First-principles data

Task: estimate the r²SCAN+rVV10 result for YSc(OH)6 (R-3).
Answer: magnetic moment 0.0 μB per atom

Task: estimate the r²SCAN result for sodium thallide (Fd-3m).
Answer: crystallographic density Dx 7.19 g/cc, decomposition energy (negative if stable) -18 meV atom⁻¹, cohesive energy 1.75 eV per atom and electronic DOS g(EF) 0.262 per eV per atom

Task: estimate the PBE result for PtSbS (P213).
Answer: calculated energy gap 0.0 eV
Experiment gives it a band gap of 0 eV (a metal, no gap).

Q: What does r²SCAN+rVV10 give for Y3Br4 (P21/m)?
A: The mean atomic volume is 30 Å³/atom.

Task: estimate the r²SCAN result for Cu3Mn3O8 (R-3m).
Answer: mean atomic volume 10 Å³/atom

Task: estimate the r²SCAN result for LaZrSb (I4/mmm).
Answer: mean atomic volume 28 Å³/atom

Task: estimate the DD-r²SCANH with spin-orbit coupling result for KMgBr3 (R3m).
Answer: DD-r2SCANH minimum direct gap minus fundamental gap 0.20 eV

Task: estimate the r²SCAN result for U2ReOs (Pmm2).
Answer: crystallographic density Dx 19.51 g/cc, cohesive energy 6.63 eV per atom and electronic DOS g(EF) 0.887 per eV per atom

Q: What does r²SCAN+rVV10 give for K3Fe2Te4F (Imm2)?
A: The calculated energy gap is 0.1 eV.

Q: What does r²SCAN give for KFeTi2O6 (Amm2)?
A: The maximum on-site magnetic moment is 3.64 Bohr magnetons, the Js is 0.00 T and the energy by which FM order is favored over the best competing order is -199 meV per magnetic atom.

Q: What does r²SCAN give for Sc5Ir13Pt2 (P4/mmm)?
A: The formation enthalpy is -0.7 eV per atom.

Task: estimate the HSE06 with spin-orbit coupling result for Pb2Bi4Sb2Te11 (R-3m).
Answer: Eg,dir − Eg (HSE06+SOC) 0.00 eV and HSE06 band gap reduction due to spin-orbit coupling 0.60 eV

Task: estimate the r²SCAN result for Pd3Sb (Pmma).
Answer: mean atomic volume 16 Å³/atom

Task: estimate the rev-vdW-DF2 result for RbSnClF2 (Cm).
Answer: calculated energy gap 3.3 eV

Task: estimate the r²SCAN result for ordered RbK0.5Na1.5As (Pn-3m).
Answer: magnetic moment 0.0 μB per atom

Task: estimate the HSE06 result for NaSmO2 (I41/amd).
Answer: formation enthalpy -2.8 eV per atom